Computed values

Crystal, Symmetry, System, Method, Remark, Result, experiment
hexagonal Cu2ILa2, P-6m2, on the lattice of La2Ni2I, HISS, -, density of states within about 0.2 eV of the Fermi level 0.601 states/eV per atom, -
orthorhombic BaMgSSe, Pmm2, -, PET-MAD-S 1.6 (machine-learned potential), -, highest zone-centre vibration of the computed cell 328.3 cm⁻¹; energy of mixing from BaMgS2 and BaMgSe2 in the Pmmn structure 15.88 meV/atom, -
cubic NbTa, Fd-3m, -, hybrid DFT (HSE06), -, bulk modulus 189 GPa, -
tetragonal AgNb2Ru, P4/mmm, -, PET-OMat-S (machine-learned potential), -, elastic constant C44 105.9 GPa; Poisson's ratio (Hill average) 0.340; longitudinal speed of sound in a polycrystal 5.286 km/s; transverse speed of sound in a polycrystal 2.600 km/s; elastic Debye temperature 340.3 K, -
tetragonal KLiO4S, I-4, -, MACE-MPA-0 (machine-learned potential), -, volume 16.6 Å³ per atom, KLiO4S (P63): volume 14.12 Å³/atom (diffraction)
Cs3Ag2Br, P4/mmm, on the lattice of Cs3Ag2I, hybrid DFT (HSE06), -, calculated band gap 0.48 eV, -
tetragonal BiI2O2Y, P4mm, +2% biaxial strain in the (001) plane, GW (G0W0 from r²SCAN), -, calculated smallest direct gap 3.435 eV, -
cubic Al3Mg, Pm-3m, -, hybrid DFT (HSE06), doubtful, mean Fermi velocity 14.76 10⁵ m/s, -